First-principles data

Compound, Space group, Case, Theory, Remark, Result, expt.
titanium molybdenum germanide TiMoGe2, P-6m2, +0.8% biaxial strain parallel to (0001), r²SCAN, -, strain along the (0001) plane normal -0.908 %, -
intermetallic W3Mo3Co7, R3m, +3% [0001] uniaxial strain, EAM (force field), -, volume per atom 13.8 Å³ per atom, -
4H-Au, P63/mmc, -, rev-vdW-DF2, -, electronic density of states near the Fermi level (within about 0.2 eV) 0.287 states/eV per atom; average electron speed at the Fermi level 13.25 10⁵ m/s, -
fcc Cu, -, -, revPBE, -, volume per atom 12.2 Å³ per atom, volume 11.81 Å³/atom (diffraction)
platinum ruthenium nickel silicide PtRuNi2Si4, Pm, +0.8% biaxial strain parallel to (001), r²SCAN, -, volume per atom 13.4 Å³ per atom, -
wurtzite AlN, -, -, MEAM (force field), -, modulus of rigidity (Hill average) 70.18 GPa; Hill Young's modulus EH 191.6 GPa; single-crystal elastic constant C11 328.1 GPa; single-crystal elastic constant C12 202.7 GPa; single-crystal elastic constant C13 176.5 GPa; single-crystal elastic constant C33 358.5 GPa, "shear modulus 130 GPa (polycrystal, ultrasonic), Young's modulus 345 GPa (298 K), C11 410 GPa (wurtzite, 300 K), C12 149 GPa, C13 100 GPa (wurtzite, 300 K), C33 395 GPa (wurtzite)"
tetragonal Pt2Si, -, "ε_biax = +3.6% in the (110) plane, all other strains zero", MACE-MPA-0 (machine-learned potential), doubtful, energy relative to the unstrained structure 45.47 meV per atom; average in-plane stress (tensile positive) 11.82 GPa, -
B6N5P, Cm, +2.4% biaxial strain parallel to (001), DFT-LDA, -, electron effective mass m* 0.45 m0, -